DFT results

Compound, Symmetry, System, Method, Remark, Result, expt.
HfZrTi₄N₆, P3m1, "substitutional F impurity at the N site (site 2 of 6), sublattice concentration 1/24", TM, doubtful: it includes the strain energy of another functional's geometry, substitution energy 0.45 eV, -
Sr₃Ni₄Cu₄, I-42m, -, DFT (PBEsol), "doubtful: the average over energy may be far from the value at the Fermi level itself, and can even change the other way", density of states within about 0.4 eV of the Fermi level 0.783 states/eV per atom, -
Ca4IrO6, R-3c, -, r²SCAN0, -, calculated widest gap near the Fermi level 2.684 eV; largest spin moment on one atom 0.710 μB, "ordered moment = 0.42 μB (for Ir, 4 K, neutron powder diffraction)"
(001) Pt₄In surface, Imma, slab thickness = 6.9 Å, rev-vdW-DF2, doubtful: it includes the strain energy of another functional's geometry, surface energy 1.98 J/m², -
Zn₃AsBr₂I, Pm, "neutral I-on-Br antisite (2-fold site), 28 atoms per supercell", HSE06 hybrid DFT, -, calculated widest gap near the Fermi level 2.378 eV; calculated gap between filled and empty levels 2.378 eV, -
TaW₂MoS₈, P1, "neutral S-on-W antisite (site 1 of 2), 24-atom cell, μi = μi(pure element)", PET-OMat-S (machine-learned potential), doubtful: it includes the strain energy of another functional's geometry, defect formation energy 5.19 eV, -
Sc2SnAs, R-3m, "neutral Sc-on-Sn antisite, 28-atom cell", HSE06 hybrid DFT, -, density of states within about 0.4 eV of the Fermi level 0.426 states/eV per atom, -
CaSnP₂O₈, C2/m, "substitutional Sb impurity at the Sn site, sublattice concentration 1/4", HSE06 hybrid DFT, -, calculated widest gap near the Fermi level 2.335 eV; calculated gap between filled and empty levels 1.303 eV; net spin moment of the cell 1 μB; largest spin moment on one atom 0.238 μB, -
KMoPO5Cl, P4/nmm, -, mBEEF, -, largest spin moment on one atom 0.917 μB, "KMoPO5Cl (C2/m): ordered moment = 0.54 μB (for Mo, 1.5 K, neutron powder diffraction)"
ZrCuAl, P-62m, "(10-10) surface, 22.7 Å film", HSEsol, doubtful: it includes the strain energy of another functional's geometry, surface energy 2.34 J/m², -
SrTiNiAs₂, I-4m2, -, HSE06 hybrid DFT, doubtful, calculated band gap 0.47 eV, -
MnGaGe, P4/nmm, "Sb substituting for Ge, 1 in 8", MACE-MPA-0 (machine-learned potential), -, substitution energy 0.53 eV, -